Simulation summary

In experiments on FePd3 (Pm-3m), the saturation moment per atom is 1.147 μB (experimental moment per unit cell). When FePd3 (I4/mmm) is calculated with DFT (r2SCAN), the net magnetization is 1.04 μ_B/atom.
When GdCr2Si2C (P4/mmm) is calculated with DFT (r2SCAN), the calculated density is 6.49 g/cm³, the cohesive energy E_c is 5.10 eV atom⁻¹ and the N(E_F) is 0.43 per eV per atom.
We ran hybrid DFT (HSE06) on NaAlC (F-43m) and found that its calculated bandgap is 1.72 eV.
We ran r2SCANh on MoSiN2 (I-42d) (no spin) and found that its formation energy is -0.35 eV atom⁻¹.